- CuZrF6 (space group No. 87): SevenNet-l3i5 (machine-learned potential) (remark: doubtful: this method may have relaxed the cell to another structure than the given one) volume per atom 17 Å^3/atom
- Na3Mn2BiO6 (space group No. 5), +2.25% biaxial strain in the (001) plane: WC calculated minimum direct energy gap 1.114 eV
- MgSc3O (space group No. 63): r²SCAN volume per atom 19 Å^3/atom
- Ti7MnB8 (space group No. 8): PBEsol density of states within about 0.4 eV of the Fermi energy 0.448 states/eV per atom
- Re2Co2Pd2GaAl (space group P-4m2): r²SCAN ΔE_f 0.0 eV per atom
- ordered K0.5Na0.5NbSe3 (space group No. 35): GAM (remark: doubtful: it relaxed to a cell whose proportions differ from the given one's by over 8%) frequency of the lowest Γ-point optical mode (negative values denote imaginary frequencies) 35.64 1/cm
- NbCoGe (space group Pnma): N12 density of states within about 0.4 eV of the Fermi energy 0.639 states/eV per atom
- Nb3TiC2Sn2 (space group P3m1): r²SCAN elastic modulus C33 270.5 GPa, elastic modulus C44 102.3 GPa, Poisson's ratio (Voigt–Reuss–Hill average) 0.271, v_L (polycrystal) 5.936 km/s, S-wave velocity of the polycrystalline material 3.325 km/s, Debye characteristic temperature from elastic data 440.3 K
- Hg2MnPN4 (space group No. 42): PBEsol S-wave velocity of the polycrystalline material 2.413 km/s, Debye characteristic temperature from elastic data 346.8 K
- C9H3F2NO2S (space group No. 15): rVV10 calculated minimum direct energy gap 2.573 eV
- NbZn2In (space group No. 123): optB88-vdW ΔE_f -0.1 eV per atom
- MnFe6Ni (space group Pmm2): PBEsol density of states within about 0.2 eV of the Fermi energy 1.300 states/eV per atom, spin polarization ratio near the Fermi energy 3.85 %, largest on-site spin moment 2.434 Bohr magnetons
- ordered Cs0.5Na0.5Te0.5Se0.5 (space group No. 156): PET-OMat-S (machine-learned potential) frequency of the lowest Γ-point optical mode (negative values denote imaginary frequencies) -29.23 1/cm
- Li2CaNb2O7 (space group No. 139): PBEsol m_e* 0.41 m_e
- Ir7Ni (space group No. 225): SCAN+rVV10 volume per atom 13 Å^3/atom
- Cd2FeHgTe4 (space group No. 25), +0.75% uniaxial strain along [010]: BEEF-vdW calculated E_gap 0.0 eV
- γ-CuTi-type TiAg: EAM (force field) incompressibility 94 GPa
- InAl2Ga2Sb5 (space group P1): PET-OMat-S (machine-learned potential) incompressibility 43 GPa
- La3Al15Zr5O37 (space group No. 9): HSE06 calculated density 4.671 g/cm³, mean nearest-neighbour distance 1.858 angstrom, cell parameter a 23.09 angstrom, lattice parameter b 11.61 angstrom, lattice parameter c 10.00 angstrom, ∠(a, c) of the conventional cell 97.27 deg
- GdInS2 (space group R-3m): MACE-MPA-0 (machine-learned potential) (remark: without LO-TO splitting) highest-frequency Γ mode without LO–TO splitting 247 1/cm
- alpha-nitrogen (N), at 8 GPa: HSE06+D3 calculated E_gap 8.4 eV [experimental value: N2 (Pa-3): optical gap = 8.5 eV (film, 6 K, VUV absorption)]
- MgCo2O3 (space group No. 65): PBEsol calculated density 5.456 g/cm³, mean nearest-neighbour distance 1.911 angstrom, cell parameter a 3.786 angstrom, lattice parameter b 10.76 angstrom, lattice parameter c 2.841 angstrom, average distance from the Co site to its 4 nearest neighbors 1.884 angstrom
- Cd3S2Te (space group Cc): MACE-MPA-0+D3(BJ) (machine-learned potential) volume per atom 28 Å^3/atom
- Hf4GaO8 (space group No. 216), -1.5% biaxial strain in the (001) plane: CHGNet 0.3.0 (machine-learned potential) strain energy per atom 0.759 meV per atom, average of the two in-plane principal stresses (tension taken as positive) -0.573 GPa